Computed values

Within r²SCAN, trigonal Sn4Pt3Pd [P-3m1, trigonal] is found to have a K0 of 137 GPa.
Ti2Os4SnGe [P4/mmm] was studied in r²SCAN, where its K0 equals 265 GPa.
Within r²SCAN, monoclinic HfZnK2SeS3 [Cm, monoclinic] is found to have a K0 of 44 GPa.
In experiments on LaNi5 (P6/mmm), the bulk modulus is 137.4 GPa (ultrasound). CaCu5-type LaNi5 [P6/mmm] was studied in r²SCAN, where its K0 equals 147 GPa.
Experimentally, ZnO2 (Pa-3) has a bulk modulus of 174 GPa (nanostructure, compression to 36 GPa at room temperature). Within PBEsol, ZnO2 [Pa-3] is found to have a K0 of 159 GPa.
Within PBEsol, cubic Al2RhNi [Fm-3m, cubic] is found to have a K0 of 190 GPa.
tetragonal MgSrGe [P4/nmm, tetragonal] was studied in r²SCAN, where its K0 equals 44 GPa.
Within r2SCAN+rVV10, monoclinic ThRb2O3 [C2/m, monoclinic] is found to have a K0 of 65 GPa.
tetragonal GaTlTa9Te4 [P4/mmm, tetragonal] was studied in r²SCAN, where its K0 equals 65 GPa.
tetragonal CdLi2SiS4 [I-42m, tetragonal] was studied in r2SCAN+rVV10, where its K0 equals 31 GPa.
half-Heusler SnPtZr was studied in r2SCAN+rVV10, where its K0 equals 151 GPa.
Nb2WSi2 [P4/mbm] was studied in r²SCAN, where its K0 equals 226 GPa.
YFeB2 [Pnma] was studied in r²SCAN, where its K0 equals 134 GPa.
Ti4WC4N [Cmcm] was studied in r²SCAN, where its K0 equals 298 GPa.
Within r²SCAN, hexagonal Gd5Si3 [P63/mcm, hexagonal] is found to have a K0 of 69 GPa.
Ga2Te3 [Imm2] was studied in r²SCAN, where its K0 equals 26 GPa.
triclinic Hf8O15 [P1, triclinic] was studied in r²SCAN, where its K0 equals 208 GPa.
MnCoAl2 [I4/mmm] was studied in r²SCAN, where its K0 equals 140 GPa.
Within r2SCAN+rVV10, trigonal Al2Mg2Te2SeS2 [P-3m1, trigonal] is found to have a K0 of 36 GPa.
rhombohedral GaYF6 [R-3, rhombohedral] was studied in r²SCAN, where its K0 equals 12 GPa.
2H-VTe2 [P63/mmc, hexagonal] was studied in r2SCAN+rVV10, where its K0 equals 34 GPa.
orthorhombic Ga2Pt3GeSi3 [Imm2, orthorhombic] was studied in r²SCAN, where its K0 equals 152 GPa.
orthorhombic IrNiP6 [Pmmn, orthorhombic] was studied in r²SCAN, where its K0 equals 147 GPa.
Measurements on WO3 (P21/c) find a bulk modulus of 27 GPa. trigonal WO3 [P-3c1, trigonal] was studied in r²SCAN, where its K0 equals 133 GPa.